First-principles data

C$_{26}$H$_{16}$ in P$\bar{1}$ | r²SCANh | theoretical minimum direct band gap: 0.519 eV [lab value: optical gap = 1.4 eV (lowest singlet exciton)]
cadmium metasilicate in P2$_1$/c, under uniaxial strain of +1% in the [010] direction | PBEsol | volume per atom: 12.7 Å³ per atom [lab value: unstrained CdSiO3 (P21/c): volume = 12.62 Å³/atom (293 K, diffraction)]
36H-silicon carbide, under uniaxial strain of +3% in the [0001] direction | r²SCAN+D4 | volume per atom: 10.5 Å³ per atom [lab value: unstrained SiC (P3m1): volume = 10.33 Å³/atom (diffraction)]
FeMn$_2$Ni$_6$ in C2/m | PBEsol+DMFT | maximum long-time d-shell magnetic moment in the paramagnetic phase: 3.452 μ_B | largest instantaneous d-electron local moment: 3.630 μ_B
ZrMo2O8 in P-3m1 | HSEsol | theoretical energy gap: 4.54 eV
silver thioarsenate in Pmn2$_1$ | r2SCAN | m$_h$* (harmonic average over directions): 0.632 m_e
ZrPt7 in Fm-3m, -3% uniaxial strain along [111] | r2SCAN | lattice parameter a: 7.955 Å | ρ: 19.24 g/cm^3 | average distance from each atom to its closest neighbor: 2.774 Å | minimum first-shell coordination distance d$_{min}$ of Pt: 2.774 Å | longest center-to-vertex distance in the Pt coordination polyhedron: 2.851 Å | mean transverse normal strain: 1.106 %
STO in Amm2, same cell size and shape as BaTiO$_3$ | AM05 | m$_h$* (harmonic average over directions): 1.311 m_e
TlH₂N in P2₁/m, monoclinic, (001) biaxial strain, ε = +1.5% | B1WC (remark: doubtful: a label or description may not fit the structure that was computed) | theoretical minimum direct band gap: 1.871 eV
ZnTe in R-3m | mTASK | m$_h$* (harmonic average over directions): 0.406 m_e [lab value: ZnTe (zinc blende, F-43m): hole mass = 0.6 m_e (single value)]
CoNbSi in F$\bar{4}$3m, same cell size and shape as MoCoSi | HSEsol | theoretical minimum direct band gap: 1.854 eV | largest local spin magnetic moment μ$_{spin}$: 0.000 μ_B
Au12Zn3Cu in Im-3m, -1.2% biaxial strain in the (001) plane | r2SCAN | ρ: 16.50 g/cm^3 | average distance from each atom to its closest neighbor: 2.823 Å | minimum first-shell coordination distance d$_{min}$ of Cu: 2.824 Å | longest center-to-vertex distance in the Cu coordination polyhedron: 2.864 Å | lattice strain perpendicular to the (001) planes: 2.039 %
FeCo3Al4 in P4/mmm | PBEsol | net spin moment: 0.03 μ_B/atom
NaAg2AlCl6 in R3, +0.8% biaxial strain in the (10-10) plane | r2SCAN | E$_{strained}$ − E$_{unstrained}$: 0.226 meV per atom | mean in-plane stress σ$_∥$ (positive = tensile): 0.340 GPa
Ba$_2$BiCu$_2$Sb in P$\bar{4}$m2 | r2SCAN | volume per atom: 30.1 Å³ per atom
AlIrMgRh in F$\bar{4}$3m, +1% biaxial strain parallel to (001) | LDA | volume per atom: 13.7 Å³ per atom